DFT results

Experimentally, unstrained Ta2B (I4/mcm) has a volume of 13.56 Å³/atom (diffraction). Within DFT-LDA, Ta2B in I4/mcm (+1.5% biaxial strain in the (001) plane) is found to have a volume of 13.4 Å³/atom. Within vdW-DF-cx, SrIrIn in Pnma is found to have a volume of 23.2 Å³/atom.